Calculated properties

compound & space group & system & measured & method & remark & result \\
\hline
TaMoS4 & P-6m2 & at 1.5 GPa & - & PBE+D3(BJ) & - & volume per atom 18 Å3/atom \\
MgSn5O6 & P3m1 & - & - & MACE-MPA-0 (machine-learned potential) & doubtful: it relaxed to a cell whose proportions differ from the given one's by over 8% & volume per atom 23 Å3/atom \\
cobalt nickel silicide CoNi3Si4 & #146 & - & - & SevenNet-0 (machine-learned potential) & - & ΔEf -0.5 eV per atom \\
La2YLuO6 & P3m1 & -2.25% biaxial strain in the (0001) plane & - & DFT-PBEsol & doubtful & hole effective mass (harmonic mean over directions) 1.099 m_0 \\
PdNi2 intermetallic & #71 & - & - & MEAM (force field) & - & volume per atom 12 Å3/atom \\
CrN & I4/mmm & - & - & WC & doubtful & average DOS within approximately ±0.4 eV of the Fermi level 0.599 states/eV per atom \\
cadmium nickel sulfide CdNiS2 & #227 & - & - & DFT (LDA) & doubtful & average DOS within approximately ±0.4 eV of the Fermi level 0.615 states/eV per atom \\
GeSi7 & Pm & +1.2% uniaxial strain along [001] & - & GFN1-xTB (tight binding) & - & lowest q = 0 optical phonon frequency ν_opt (minus sign if imaginary) 74.92 cm^-1 \\
delafossite CuAlO2 & R-3m & +1.6% biaxial strain in the (0001) plane & unstrained CuAlO2 (R-3m): volume 10.04 Å³/atom (diffraction) & DFT-PBEsol & - & volume per atom 10 Å3/atom \\
CdMgPI & #156 & (0001)-plane biaxial strain: +0.5% & - & DFT (LDA) & - & lowest q = 0 optical phonon frequency ν_opt (minus sign if imaginary) 30.81 cm^-1 \\
yttrium niobium oxide YNbO4 & #65 & - & - & mBJ & - & hole effective mass (harmonic mean over directions) 2.857 m_0 \\
cubic perovskite ZnRbF3 & #221 & - & - & PBE+D3 & - & CBM effective mass 0.46 m_0 \\
potassium magnesium scandium nitride KMgScN2 & #115 & +1.6% strain applied along the [001] axis & - & PBE0+D3(BJ)-ATM & - & theoretical E_gap 3.1 eV \\
ZrMg2GeO6 & #146 & - & - & DFT-PBE & - & theoretical E_gap 4.2 eV \\
niobium molybdenum nitride NbMoN2 & #164 & P-3m1-type order, 62% pairs of dissimilar atoms & - & rev-vdW-DF2 & - & average DOS within approximately ±0.4 eV of the Fermi level 0.430 states/eV per atom \\
BiCuSCl2 & #63 & +2% strain along [100], no Poisson relaxation & unstrained BiCuSCl2 (orthorhombic Cmcm): band gap 1.25 eV (powder, UV-vis-NIR diffuse reflectance) & DFT (LDA) & - & theoretical min. direct gap 0.379 eV \\
lead titanium selenide PbTiSe3 & - & 2D form & - & HSEsol & doubtful: this k-mesh is coarse for a metal & E_vac − EF 5.9 eV \\
lanthanum titanium aluminum oxide La3Ti2AlO9 & #123 & - & - & DFT (r2SCAN) & - & volume per atom 12 Å3/atom \\
Rb2N2O3S3 & #6 & - & - & DFT-PBEsol & - & density 2.614 g/cm3; mean distance to the closest neighbouring atom 1.746 Å; a 5.498 Å; unit-cell edge length b 6.046 Å; c-axis length 6.605 Å; lattice parameter β (conventional cell) 96.95 deg \\
Ti2CO2 & #119 & in the unit cell of Ge2CO2 & - & PBE+D3(BJ) & doubtful & static dielectric constant ε0 17 \\
zinc bismuth tin oxide ZnBi2SnO6 & #146 & +1.5% strain along [11-20], no Poisson relaxation & - & DFT-PBEsol & - & mean distance to the closest neighbouring atom 2.096 Å; shortest O nearest-neighbour distance 2.040 Å; longest O–neighbour distance in the first coordination sphere 2.520 Å \\
zirconium titanium oxide Zr3TiO8 & #38 & under an applied pressure of 12 GPa & - & HSEsol & - & theoretical min. direct gap 4.489 eV \\
TaMo & Pm-3m & - & - & DFT-PBE & - & elastic stiffness coefficient c44 67.67 GPa; Voigt-Reuss-Hill Poisson ratio ν_VRH 0.346; longitudinal sound velocity vl (polycrystalline) 5.067 km s⁻¹; S-wave velocity of the polycrystalline material 2.462 km s⁻¹; θD from elastic constants 320.9 K \\
magnesium zinc oxide MgZnO2 & #166 & - & MgZnO2 (alloy, P63mc): band gap 4.5 eV (film) & PBE0@PBE & - & theoretical E_gap 5.2 eV \\